Calculated properties

When zincblende zinc telluride (at 2 GPa) is calculated with HSE06@PBE, the theoretical minimum direct band gap is 2.407 eV. Experimentally, ZnTe (F-43m) at ambient pressure has a band gap of 2.39 eV (2 K).

We ran HSEsol on tetragonal LiBSiO4 (#82) (at 10 GPa) and found that its theoretical minimum direct band gap is 9.497 eV.

When InAlN2 (P3m1) is calculated with GW (G₀W₀@PBEsol), the theoretical minimum direct band gap is 1.946 eV. When Al0.5In0.5N (alloy, wurtzite, P63mc) is measured, the optical gap is 2.56 eV (film, sputtered on sapphire, degenerate n-type 10^20-10^21 cm-3, Burstein-Moss shifted).

We ran GW (G₀W₀@PBE) on hexagonal dilithium peroxide and found that its theoretical minimum direct band gap is 5.316 eV. In the lab, LiO (P63/mmc) shows an optical gap of 3.0 eV (powder, 295 K, UV/Vis diffuse reflectance).

When wurtzite aluminium nitride (#186) (at 6 GPa) is calculated with HSE06+D3(BJ), the theoretical minimum direct band gap is 5.802 eV. In experiments on AlN (2H, P63mc) at ambient pressure, the band gap is 6.2 eV (300 K).

We ran DFT (LDA) on rhombohedral strontium nitride bromide (#166) and found that its theoretical minimum direct band gap is 1.817 eV.

When rock-salt LiBr (Fm-3m) (at 15 GPa) is calculated with GW (G₀W₀@PBE), the theoretical minimum direct band gap is 8.167 eV. Experimentally, LiBr (rock salt, Fm-3m) at ambient pressure has a band gap of 7.6 eV (mostly low-temperature values).

We ran DFT-HSE06 on trigonal BeZnS2 (#156) and found that its theoretical minimum direct band gap is 4.535 eV.

When antifluorite diberyllium carbide is calculated with DFT-HSE06, the theoretical minimum direct band gap is 5.163 eV.

We ran DFT-PBE on rock-salt PbSe (Fm-3m) (at 6 GPa) (remark: doubtful: the gap is so narrow that the bands may be crossed or inverted) and found that its theoretical minimum direct band gap is 0.085 eV. Experiment gives PbSe (rocksalt, Fm-3m) at ambient pressure a smallest direct gap of 0.29 eV (300 K, direct).

When orthorhombic Cu2SiO3 (#36) is calculated with DFT-HSE06, the theoretical minimum direct band gap is 3.220 eV.

When trigonal ScAl2N3 (#156) (+3% uniaxial strain along [0001], other dimensions held) is calculated with GLLB-SC, the theoretical minimum direct band gap is 5.353 eV.

We ran GLLB-SC on rock-salt SrO (Fm-3m) (-0.5% biaxial strain in the (111) plane) and found that its theoretical minimum direct band gap is 6.940 eV. In the lab, unstrained SrO (NaCl type, Fm-3m) shows a smallest direct gap of 5.79 eV (single crystal, 2 K, direct gap at X point).

When tetragonal In2GaN3 (#139) is calculated with DFT-PBEsol, the theoretical minimum direct band gap is 1.050 eV.

We ran DFT-PBEsol on layered lithium cobalt dioxide (at 6 GPa) (remark: doubtful) and found that its theoretical minimum direct band gap is 1.178 eV.

We ran GLLB-SC on trigonal ScCuS2 (#156) and found that its theoretical minimum direct band gap is 2.872 eV. Measurements on it find a smallest direct gap of 2.3 eV (optical absorption).

We ran HSE06@PBE on rhombohedral MgZnSe2 (#166) and found that its theoretical minimum direct band gap is 1.534 eV.

When cubic caesium hexachloroplumbate(IV) (#225) (on the lattice of Cs2PtCl6) is calculated with HSE06@PBE, the theoretical minimum direct band gap is 2.443 eV.

When Mg3ZnO4 (P4/mmm) (-2.4% biaxial strain in the (001) plane, other dimensions held) is calculated with DFT-r2SCAN, the theoretical minimum direct band gap is 4.786 eV.

When rhombohedral zinc silicon nitride (#166) (-0.8% biaxial strain in the (0001) plane) is calculated with DFT-PBE, the theoretical minimum direct band gap is 2.811 eV.

We ran HSE06@PBE on rhombohedral InGaN2 (#166) and found that its theoretical minimum direct band gap is 1.654 eV. Measurements on In0.5Ga0.5N (alloy, wurtzite, P63mc) find a band gap of 1.75 eV (film, 295 K, optical absorption).

When rocksalt rubidium iodide (#225) is calculated with DFT-HSE06, the theoretical minimum direct band gap is 5.022 eV. In experiments on RbI (Fm-3m), the band gap is 6.1 eV (rocksalt).

We ran GW (G₀W₀@PBEsol) on tetragonal GaAlN2 (#123) (at 20 GPa) and found that its theoretical minimum direct band gap is 4.369 eV.

When antifluorite K2Se (Fm-3m) is calculated with mBJ, the theoretical minimum direct band gap is 4.593 eV.

When zincblende aluminum monophosphide (+2.4% shear strain between [110] and [001]) is calculated with DFT-HSE06, the theoretical minimum direct band gap is 4.063 eV. When unstrained AlP (zincblende, F-43m) is measured, the smallest direct gap is 3.62 eV (298 K).

When zincblende indium monophosphide (#216) is calculated with DFT-PBE, the theoretical minimum direct band gap is 0.444 eV. As measured, it has a band gap of 1.29 eV (zincblende, 300 K).

We ran PBEsol0 on rocksalt barium monosulfide (at 3 GPa) and found that its theoretical minimum direct band gap is 3.659 eV. Experiment gives BaS (NaCl type, Fm-3m) at ambient pressure a smallest direct gap of 3.94 eV (single crystal, 2 K, direct gap at X point).

We ran HSE06@PBE on rutile tin(IV) oxide (-1.6% biaxial strain in the (001) plane) and found that its theoretical minimum direct band gap is 2.865 eV. As measured, SnO2 (P42/mnm) has a band gap of 3.5 eV (n-type electrode).

When MgAgAs-type hafnium nickel stannide (+2.4% biaxial strain in the (001) plane) is calculated with revPBE, the theoretical minimum direct band gap is 1.070 eV.

When tetragonal SnGeSi4 (#119) (+1.5% biaxial strain in the (001) plane) is calculated with GW (G₀W₀@PBE), the theoretical minimum direct band gap is 0.661 eV.

We ran PBEsol0 on cubic calcium magnesium tungstate (#225) and found that its theoretical minimum direct band gap is 4.934 eV.

When cubic boron nitride (#216) is calculated with DFT-HSE06, the theoretical minimum direct band gap is 10.55 eV. In experiments on BN (hexagonal (h-BN), P63/mmc), the smallest direct gap is 6.45 eV (film, doped, 300 K, photocurrent excitation spectroscopy).